DFT results

rhombohedral lithium tantalum oxide Li₈TaO₆ (space group R3̄); PET-OMat-S (machine-learned potential); Hill-averaged shear modulus G_H 52.97 GPa; VRH Young's modulus 135.3 GPa; elastic constant C11 175.7 GPa; elastic constant C12 76.44 GPa; elastic constant C13 62.19 GPa; elastic constant C33 161.7 GPa
trigonal gallium aluminum nitride GaAl₂N₃ (space group P3̄m1); RPBE+D3+SOC; calculated band-gap energy 2.21 eV; vs observed: GaAl2N3 (alloy, P63mc): band gap 4.87 eV (film, optical transmittance and reflectance)
CuSbBr₄, nanosheet; LDA; calculated smallest direct gap 0.571 eV
alpha-cobalt metal (space group P6₃/mmc); MACE-MPA-0 (machine-learned potential); cell volume per atom 10.9 Å³ per atom; vs observed: volume 11.07 Å³/atom (diffraction)
stannous selenide, nanosheet; HSEsol (remark: doubtful); electron affinity χ 3.05 eV
PtCu3 (space group Pm-3m); r2SCAN+rVV10; N(E) within ~0.2 eV of E_F 0.409 states/eV per atom
Ag3AsS3 (space group C2/c), -3% uniaxial strain along [001]; mBJ; electron effective mass m* 1.27 m_0
zinc blende indium monoarsenide (space group F4̄3m), +0.75% uniaxial strain along [111]; AM05; calculated band-gap energy 0.00 eV; vs observed: unstrained InAs (F-43m): band gap 0.36 eV
LiPF6 (space group R-3), +3% biaxial strain in the (0001) plane; HSE06@PBE; calculated smallest direct gap 9.922 eV
defect chalcopyrite CdAl2S4 (space group I-4), -1.2% biaxial strain in the (110) plane; PBEsol; cell volume per atom 21.8 Å³ per atom; vs observed: unstrained CdAl2S4 (I-4): volume 22.82 Å³/atom (diffraction)
half-Heusler niobium iron antimonide; PET-OMat-S (machine-learned potential); cell volume per atom 17.7 Å³ per atom
CoMnAs2 (space group Pmn21), at 4 GPa; PBE; net magnetic moment μ 0.26 μ_B/atom